Simulation summary

Task: estimate the MN12-SX result for Zr2TaSi3C6 [#156].
Answer: calculated VBM–CBM gap 0.0 eV

Q: What does r2SCAN give for PtCo3Ca2 [#166]?
A: The density is 7.569 g/cm3, the mean nearest-neighbour (NN) spacing is 2.685 Å, the unit cell dimension a is 5.000 Å, the unit-cell edge length c is 13.74 Å and the avg. NN distance at the Pt site (12 neighbors) is 2.829 Å.

Q: What does PBEsol give for MoW7 [P4/mmm]?
A: The resistivity ρ at 300 K is 6 μΩ cm.

Task: estimate the optB88-vdW result for HfTaNbC2 [Imm2] (remark: doubtful: it includes the strain energy of another functional's geometry).
Answer: E_form -0.7 eV per atom

Task: estimate the PBEsol result for CuInS2 (copper indium sulfide) [#160].
Answer: E_form -0.5 eV per atom
As measured, CuInS2 (I-42d) has a formation enthalpy of -221.7 kJ/mol.

Task: estimate the mBEEF result for Ti2HfPb3O9 [#99] (remark: doubtful: it relaxed to a cell whose proportions differ from the given one's by over 8%).
Answer: E_form -2.6 eV per atom

Q: What does optB88-vdW give for Cu3Ba2S5 [#65]?
A: The electronic density of states near the Fermi level (within about 0.2 eV) is 0.344 states/eV per atom.

Q: What does r2SCAN give for La4N2O3 [#12]?
A: The min. optical phonon freq. at Γ (imag. as negative) is 66.89 1/cm, the mean high-frequency relative permittivity is 5.251 and the long-wavelength index of refraction (isotropic average) is 2.292.